We ran GAM on WRu3Si4 in R3 ([11-20], [1-100] shear strain component = +2.25%) and found that its theoretical VBM–CBM gap is 0.00 eV. When Sr2InO3F in P4/nmm is calculated with HISS, the electron band mass is 0.39 m₀. When Ba3FeBi2O9 in P-3m1 ([11-20], [1-100] shear strain component = +6.75%) is calculated with r2SCAN, the net magnetization is 0.30 μ_B/atom. When LuInSe2 in R-3m is calculated with PET-OMat-S (machine-learned potential) (remark: without LO-TO splitting), the highest optical phonon frequency at Γ is 159 cm⁻¹. When KNaS in P4/nmm is calculated with PBEsol, the formation energy per atom is -1.06 eV/atom. We ran PBEsol on Ca2TiSnO6 in Fm-3m (remark: doubtful) and found that its directionally averaged hole effective mass (harmonic mean) is 1.088 m₀. When V2SSe2Te in P3m1 is calculated with r2SCAN (remark: doubtful: it includes the strain energy of another functional's geometry), the formation energy per atom is -0.78 eV/atom. We ran PET-OMAD-S (machine-learned potential) on ZnInGaHfN4 in Pm and found that its formation energy per atom is -0.59 eV/atom. When CsAlSi in P-6m2 is calculated with GAM, the C13 is 3.44 GPa, the C33 is 48.61 GPa, the C44 is 10.71 GPa, the Voigt-Reuss-Hill Poisson ratio ν_VRH is 0.224, the longitudinal sound velocity v_l (polycrystalline) is 4.314 km s⁻¹ and the isotropic aggregate V_S is 2.574 km s⁻¹. We ran Stillinger-Weber (force field) on CdHgZnSe3 in Pmm2 (remark: without LO-TO splitting) and found that its highest optical phonon frequency at Γ is 310 cm⁻¹. When Ti3Nb2Co in P4/mmm is calculated with optB86b-vdW, the electronic DOS in a window of about ±0.4 eV centered on the Fermi energy is 1.257 states/eV per atom. When TiSi3C4 in P3m1 is calculated with PET-OMAD-S (machine-learned potential), the Hill-averaged shear modulus G_H is 104.4 GPa, the modulus of elasticity (Hill average) is 265.7 GPa, the C11 is 392.1 GPa, the C12 is 107.2 GPa, the C13 is 81.94 GPa and the C33 is 425.0 GPa. When cubic antiperovskite Ca3SnO (biaxial ε_∥ = +2.25%, (110) plane) is calculated with PBEsol, the E_strained − E_unstrained is 8.810 meV per atom and the mean in-plane stress σ_∥ (positive = tensile) is 2.937 GPa. We ran LDA on AlSn3Cu2 in Fmm2 (-3.6% uniaxial strain along [010]) and found that its electronic DOS in a window of about ±0.2 eV centered on the Fermi energy is 0.346 states/eV per atom, its E_strained − E_unstrained is 7.182 meV per atom and its tension-positive uniaxial stress is -3.390 GPa. We ran HSE06 on ZnCd3Se4 in Amm2 and found that its crystal density is 5.166 g/cm^3, its avg. NN distance r_NN is 2.565 Å, its a-axis lattice constant is 4.275 Å, its cell length b is 10.54 Å, its lattice constant c is 10.25 Å and its mean Cd–neighbor distance (4 nearest neighbors) is 2.654 Å. When Sc2TiGeN in P4/mmm is calculated with PBEsol, the formation energy per atom is -1.19 eV/atom. When δ-AuSn (uniaxial strain ε = +0.5% along [11-20]) is calculated with HSE06 (remark: doubtful: differences from other cells or methods may come from unequal k-meshes, smearings or other settings), the average volume per atom is 23.1 Å^3/atom. Measurements on unstrained AuSn (P63/mmc) find a volume of 22.35 Å³/atom (diffraction). We ran r2SCAN0 on SiSn in Pmma (under an applied pressure of 2 GPa) and found that its average volume per atom is 25.8 Å^3/atom. We ran RPA@r2SCAN on CsSrIrH6 in F-43m and found that its formation energy per atom is -0.45 eV/atom. We ran PBEsol on Ca4CdAs in P4/mmm and found that its min. optical phonon freq. at Γ (imag. as negative) is 61.08 cm⁻¹, its phonon-limited in-plane resistivity ρ_ab at room temperature is 19.98 uOhm cm, its phonon-limited electrical resistivity ρ_c at room temperature is 71.92 uOhm cm, its electron-phonon mass enhancement parameter λ is 0.160 and its 300 K electron mean free path is 11.97 nm. When InSn in P4/mmm (ε = +2% along [100], all other strain components zero) is calculated with optPBE-vdW (remark: doubtful), the E_strained − E_unstrained is 2.359 meV per atom. We ran HSEsol+SOC on Hf2Pd3Ag in P4mm (uniaxial strain ε = -0.5% along [001]) and found that its average volume per atom is 16.7 Å^3/atom. We ran PBEsol on thortveitite-type Sc2Ge2O7 in C2/m (-0.75% biaxial strain in the (100) plane) and found that its average volume per atom is 12.3 Å^3/atom. We ran HSE06 on Ag2Ga2SeSTe2 in C2 (biaxial ε_∥ = +1%, (001) plane) (remark: without LO-TO splitting) and found that its highest optical phonon frequency at Γ is 318 cm⁻¹. When RbHCl2 in I4/mcm is calculated with r2SCAN+D4 (remark: doubtful), the directionally averaged hole effective mass (harmonic mean) is 1.520 m₀. When PtSe in R3m is calculated with r2SCAN, the a-axis lattice constant is 10.59 Å, the lattice constant c is 3.571 Å, the crystal density is 11.82 g/cm^3, the avg. NN distance r_NN is 2.475 Å, the smallest first-neighbour distance of selenium is 2.475 Å and the d_max from Se to its first coordination shell is 2.651 Å. When Sr2Pd2Ag in Immm is calculated with PBEsol, the min. optical phonon freq. at Γ (imag. as negative) is 71.31 cm⁻¹. When MgZrN2 in I41/amd (biaxial ε_∥ = -2%, (001) plane) is calculated with r2SCAN, the a-axis lattice constant is 4.368 Å, the lattice constant c is 9.382 Å, the crystal density is 5.327 g/cm^3, the avg. NN distance r_NN is 2.187 Å, the smallest first-neighbour distance of nitrogen is 2.187 Å and the d_max from N to its first coordination shell is 2.458 Å. When CsRb2Ir3S6 in Cm (biaxial ε_∥ = +2%, (001) plane) is calculated with HSE06 (remark: without LO-TO splitting), the highest optical phonon frequency at Γ is 363 cm⁻¹. When Zn5Cu4 in I4/mmm is calculated with LDA, the theoretical VBM–CBM gap is 0.00 eV. We ran optB88-vdW on Pd3Sn in I4/mmm and found that its average volume per atom is 16.9 Å^3/atom. When Pd3Sn (Pm-3m) is measured, the volume is 15.71 Å³/atom (diffraction). We ran PBEsol on CaZnGa in P63/mmc (under an applied pressure of 0.5 GPa) (remark: without LO-TO splitting) and found that its highest optical phonon frequency at Γ is 211 cm⁻¹.